Calculated properties

CsLi₃Hg₂S₄ (I-4m2) by PBE-1/2 -> E_g^dir − E_g (PBE-1/2) 0.00 eV
KNaCu₂Te₂ (P-3m1) by r2SCAN+rVV10 -> mean atomic volume 25.5 Å³ per atom
Sc₆WGe (Amm2) by r2SCAN meta-GGA -> E_f -0.17 eV atom⁻¹
B₂SeS₂ (R32) by r2SCAN+rVV10 -> ρ 2.02 g/cc, cohesive energy 4.64 eV atom⁻¹
RbSiF5 (Pna21) by PBE0 -> theoretical smallest direct gap 10.30 eV, ρ 3.24 g/cc, formation energy with respect to competing phases 19 meV/atom
Rb₂FeF₅ (Pnma) by r2SCAN+U -> ρ 4.07 g/cc, formation energy with respect to competing phases -23 meV/atom
anhydrite (CaSO4) (Cmcm) by DD-r2SCANH -> theoretical band gap 10.54 eV
TiO₂ (Im-3m) by GGA-PBE -> mean atomic volume 29.1 Å³ per atom; vs lab value: TiO2 (P42/mnm): volume = 10.39 Å³/atom (diffraction)